alpha-Rb2Al2O(BO3)2: theory against experiment

Volume
- calculated, r²SCAN: 14.91 Å³/atom
- lab: 14.91 Å³/atom (293 K, diffraction)